DFT results

At the MACE-MPA-0 (machine-learned potential) level, trigonal Sc2HfRu2 (#164) shows a volume per atom of 20 Å³ per atom.
At the r²SCAN level, tetragonal InGa3N4 (#115) shows a volume per atom of 12 Å³ per atom.
According to PET-OMat-S (machine-learned potential), AgAs3 (R-3m) has a volume per atom of 20 Å³ per atom.
At the r2SCAN+D3(BJ) level, tetragonal Ga3BP4 (#115) shows a volume per atom of 18 Å³ per atom.
At the r²SCAN level, RbCN (Pmmn) shows a volume per atom of 26 Å³ per atom.
According to HSE06, rhombohedral Ba2SrV2O8 (#166) has a volume per atom of 15 Å³ per atom.
At the OFR2 level, rutile tin(IV) oxide (#136) (+1.5% biaxial strain in the (100) plane) shows a volume per atom of 12 Å³ per atom. In experiments on unstrained SnO2 (P42/mnm), the volume is 11.92 Å³/atom (diffraction).
At the r²SCAN level, Ga5Al3Sb7As (Pm) shows a volume per atom of 28 Å³ per atom.
According to MACE-MPA-0+D3(BJ) (machine-learned potential), orthorhombic Au2SiS3 (#36) (remark: doubtful: it relaxed to a cell whose proportions differ from the given one's by over 8%) has a volume per atom of 21 Å³ per atom.
At the HISS level, cubic NiLi7 (#225) shows a volume per atom of 17 Å³ per atom.
At the vdW-DF-C09 level, hexagonal LaPt3Al2 (#191) shows a volume per atom of 18 Å³ per atom.
At the PBEsol level, monoclinic CaGa2SiP3N (#8) shows a volume per atom of 18 Å³ per atom.
According to PBEsol, tetragonal V2Pt3Zn (#123) (-0.75% uniaxial strain along [001]) has a volume per atom of 14 Å³ per atom.
At the r²SCAN level, orthorhombic GeSi3 (#51) (+1% uniaxial strain along [100]) shows a volume per atom of 21 Å³ per atom.
According to r2SCAN+SOC, orthorhombic HfSeH2 (#31) (+1% uniaxial strain along [100]) has a volume per atom of 12 Å³ per atom.
According to PBEsol, ZnGa7 (Fm-3m) has a volume per atom of 17 Å³ per atom.
According to LDA, trigonal BaMg2S3 (#164) has a volume per atom of 21 Å³ per atom.
According to PBEsol, tetragonal LaLuCu2O2Se2 (#99) (+1% biaxial strain in the (100) plane) has a volume per atom of 17 Å³ per atom.
According to HSE06, hexagonal MnFe3 (#194) has a volume per atom of 14 Å³ per atom.
At the MACE-MPA-0 (machine-learned potential) level, cubic LiScIrAs (#216) shows a volume per atom of 15 Å³ per atom.
At the HISS level, trigonal SrMg2H6 (#162) (-1.5% biaxial strain in the (11-20) plane) shows a volume per atom of 13 Å³ per atom.
According to PET-MAD-S 1.6 (machine-learned potential), orthorhombic K2Li4AsSb (#25) has a volume per atom of 25 Å³ per atom.
According to WC, tetragonal AlBAs2 (#115) (-1% biaxial strain in the (100) plane) has a volume per atom of 18 Å³ per atom.
According to LDA, TaRuCo (P63/mmc) (+1.5% uniaxial strain along [0001]) has a volume per atom of 13 Å³ per atom.